DFT results

Within HSE06, Cd3SSeTe (space group P6_3mc) is found to have a calculated smallest valence-to-conduction band gap at the same k-point of 0.915 eV.
Within LDA+SOC, MgZrRhIn (space group F-43m) is found to have a calculated smallest valence-to-conduction band gap at the same k-point of 1.069 eV.
Within HSEsol, AlCsSe2 (space group C2/c) is found to have a calculated smallest valence-to-conduction band gap at the same k-point of 3.623 eV and a mh* (harmonic average over directions) of 1.469 m_e.
Within HSE06, the GeO2 (010) surface (space group Cc) (4.5 Å film) is found to have a calculated smallest valence-to-conduction band gap at the same k-point of 5.552 eV. In the lab, bulk GeO2 (rutile, P42/mnm) shows a band gap of 4.68 eV (10 K, optical absorption).
Within HSE06, Ba3MoO6 (space group C2/m) is found to have a calculated smallest valence-to-conduction band gap at the same k-point of 3.783 eV.
A freestanding sheet of HfSSe (space group P2_1/m) (1 layer) was studied in HSE06+D3(BJ), where its calculated smallest valence-to-conduction band gap at the same k-point equals 1.558 eV.
Within HSEsol, the (100) surface of MgCd2Hg2S5 (space group Imm2) (8.2 Å film) is found to have a calculated smallest valence-to-conduction band gap at the same k-point of 2.064 eV.
Within HSE06, a sheet of PbZnSe2 (space group P63mc) (1 layer) is found to have a calculated smallest valence-to-conduction band gap at the same k-point of 1.087 eV.
AgYSe2 (space group P-3m1) was studied in HSE06, where its calculated smallest valence-to-conduction band gap at the same k-point equals 2.445 eV.
the InMgBr3 (010) surface (space group Pnma) (7.8 Å film) was studied in r²SCAN, where its calculated smallest valence-to-conduction band gap at the same k-point equals 3.535 eV.
the Al2Ga2InP5 (010) surface (space group Cm) (3.9 Å film) was studied in HSE06, where its calculated smallest valence-to-conduction band gap at the same k-point equals 2.907 eV.
The (001) surface of YAgS2 (space group C2/m) (12.2 Å film) was studied in r2SCAN+D3(BJ)-ATM+SOC, where its calculated smallest valence-to-conduction band gap at the same k-point equals 1.393 eV.
ordered GaSe0.5S0.5 (space group R3m) was studied in PBE0@PBE, where its calculated smallest valence-to-conduction band gap at the same k-point equals 2.729 eV.
Within r²SCAN, the PdBa2PH (010) surface (space group P2_1/m) (4.4 Å film) is found to have a calculated smallest valence-to-conduction band gap at the same k-point of 1.625 eV.
Within PBEsol, CdMgSTe (space group R3m) is found to have a calculated smallest valence-to-conduction band gap at the same k-point of 0.335 eV.
Within HISS, the NiY2Ge (010) surface (space group P2_1/m) (4.1 Å film) is found to have a calculated smallest valence-to-conduction band gap at the same k-point of 0.482 eV.
CdNa2STe (space group P3m1) was studied in WC, where its calculated smallest valence-to-conduction band gap at the same k-point equals 1.238 eV.
Hf3TiS4Se4 (space group Cm) was studied in HSE06+D3, where its calculated smallest valence-to-conduction band gap at the same k-point equals 0.964 eV.
Within HSE06, the (11-20) surface of NaBeP (space group P63/mmc) (3.7 Å film) is found to have a calculated smallest valence-to-conduction band gap at the same k-point of 2.715 eV.
Within r2SCAN+D3(BJ)-ATM, the USrO4 (11-20) surface (space group R-3m) (7.8 Å film) is found to have a calculated smallest valence-to-conduction band gap at the same k-point of 2.209 eV.
Within r²SCAN, ZnTe (space group Pmmn) is found to have a calculated smallest valence-to-conduction band gap at the same k-point of 1.731 eV. In experiments on ZnTe (F-43m), the band gap is 2.26 eV.
The (101) surface of AcOBr (space group P4/nmm) (11.1 Å film) was studied in HSE06, where its calculated smallest valence-to-conduction band gap at the same k-point equals 4.009 eV.
Within N12-SX, AgLaCaSe3 (space group P2_1/m) is found to have a calculated smallest valence-to-conduction band gap at the same k-point of 1.575 eV.
A slab model of the (001) surface of WZnO4 (about 8 Å thick ({101} on the underlying tetragonal axes), with Se for the outermost O) was studied in HSE06, where its calculated smallest valence-to-conduction band gap at the same k-point equals 1.094 eV.